Simulation summary

1. CoHfF$_6$ (space group No. 14): r2SCAN+U mean atomic volume 15.2 A^3/atom
2. As$_2$O$_3$ (space group No. 5): r2SCAN+D4 mean atomic volume 16.2 A^3/atom [observed: As2O3 (P21/c): volume = 15.41 Å³/atom (diffraction)]
3. Cu (space group Fm-3m): PBE mean atomic volume 11.9 A^3/atom [observed: volume = 11.81 Å³/atom (diffraction)]
4. Heusler Ru$_2$TiSn (space group No. 225): r²SCAN mean atomic volume 15.3 A^3/atom
5. PClF4 (space group Cmcm): r2SCAN+D4 mean atomic volume 16.5 A^3/atom
6. RhPd8As (space group C2/m): PBE mean atomic volume 15.3 A^3/atom
7. CsPd$_3$TlPb$_4$ (space group No. 47): r²SCAN mean atomic volume 31.4 A^3/atom
8. V$_3$Mo$_2$F$_{12}$ (space group No. 162): r2SCAN+U mean atomic volume 14.8 A^3/atom